How well do first-principles methods describe UOS (P4/nmm)?

Lattice constant a. Calculations give 3.74 Å with PBEsol. Experiment gives 3.843 Å (PbFCl type), 3.841 Å, 3.84 Å (tP6) and 3.836 Å (100 K, diffraction).